Computed values

SevenNet-0 (machine-learned potential) predicts that AlAuCo in P3m1 has an elastic constant C44 of 48.16 GPa, a Poisson's ratio (Hill average) of 0.382, a longitudinal speed of sound in a polycrystal of 4.456 km/s, a transverse speed of sound in a polycrystal of 1.950 km/s and an elastic Debye temperature of 269.6 K.
MACE-MPA-0 (machine-learned potential) predicts that Ni3Co3Fe2 in P-4m2 has an elastic constant C44 of 129.3 GPa.
MACE-MPA-0 (machine-learned potential) gives RuZrBa2O6 in P4/mmm an elastic constant C44 of 74.89 GPa, a Poisson's ratio (Hill average) of 0.289, a longitudinal speed of sound in a polycrystal of 6.373 km/s, a transverse speed of sound in a polycrystal of 3.471 km/s and an elastic Debye temperature of 472.8 K.
PET-OMat-S (machine-learned potential) predicts that Al3N2P in P3m1 has an elastic constant C44 of 6.40 GPa, a Poisson's ratio (Hill average) of 0.396 and a Vickers hardness (empirical estimate) of 4.318 GPa.
PET-OMat-S (machine-learned potential) predicts that Eu3PBi in P-6m2 has an elastic constant C44 of 9.05 GPa.
PET-OMat-S (machine-learned potential) gives NiPtGe in P3m1 an elastic constant C44 of 33.07 GPa, a Poisson's ratio (Hill average) of 0.384, a longitudinal speed of sound in a polycrystal of 3.927 km/s, a transverse speed of sound in a polycrystal of 1.702 km/s and an elastic Debye temperature of 234.4 K.
MACE-MPA-0 (machine-learned potential) gives ordered Si0.5Ge0.5 in P3m1 an elastic constant C44 of 40.07 GPa.
DFT (PBE) predicts that fcc titanium has an elastic constant C44 of 57.17 GPa, a Poisson's ratio (Hill average) of 0.353, a longitudinal speed of sound in a polycrystal of 5.892 km/s, a transverse speed of sound in a polycrystal of 2.807 km/s and an elastic Debye temperature of 362.9 K. As measured, Ti (P63/mmc) has a longitudinal speed of sound of 6100 m/s (typical value) and a transverse speed of sound of 3.125 km/s (polycrystal, 295 K). As measured, Ti (hcp, P63/mmc) has a Poisson's ratio of 0.34. As measured, Ti (α, A3, P63/mmc) has a Debye temperature of 415 K.
SevenNet-l3i5 (machine-learned potential) predicts that MoAg in P-6m2 has an elastic constant C44 of 32.98 GPa, a Poisson's ratio (Hill average) of 0.405, a longitudinal speed of sound in a polycrystal of 4.652 km/s, a transverse speed of sound in a polycrystal of 1.861 km/s and an elastic Debye temperature of 245.9 K.
SevenNet-l3i5 (machine-learned potential) predicts that Zr3Si3N8 in R3 has an elastic constant C44 of 62.17 GPa, a Poisson's ratio (Hill average) of 0.298, a longitudinal speed of sound in a polycrystal of 7.303 km/s, a transverse speed of sound in a polycrystal of 3.914 km/s and an elastic Debye temperature of 569.8 K.
PET-OMAD-S (machine-learned potential) predicts that InAu4Ge in R3 has an elastic constant C44 of 28.24 GPa, a Poisson's ratio (Hill average) of 0.444, a longitudinal speed of sound in a polycrystal of 3.010 km/s, a transverse speed of sound in a polycrystal of 0.957 km/s and an elastic Debye temperature of 124.0 K.
DFT (PBEsol) predicts that NbIr3 in Pm-3m has an elastic constant C44 of 270.1 GPa.
PET-OMat-S (machine-learned potential) predicts that HfTiVN3 in I4mm has an elastic constant C44 of 92.99 GPa, a Poisson's ratio (Hill average) of 0.269, a longitudinal speed of sound in a polycrystal of 7.053 km/s, a transverse speed of sound in a polycrystal of 3.966 km/s and an elastic Debye temperature of 605.1 K.
SevenNet-l3i5 (machine-learned potential) predicts that ordered YSc0.5In0.5N2 in I4/mmm has an elastic constant C44 of 98.40 GPa.
SevenNet-l3i5 (machine-learned potential) gives SrFCl in P4/nmm an elastic constant C44 of 22.14 GPa, a Poisson's ratio (Hill average) of 0.297, a longitudinal speed of sound in a polycrystal of 4.489 km/s, a transverse speed of sound in a polycrystal of 2.412 km/s and an elastic Debye temperature of 293.2 K. Experimentally, SrFCl (P4/nmm) has a C44 of 28.7 GPa (ultrasonic and Brillouin scattering).
PET-OMat-S (machine-learned potential) gives AlYN2 in P4/mmm (lattice parameters set to YScN2 values) an elastic constant C44 of 132.8 GPa.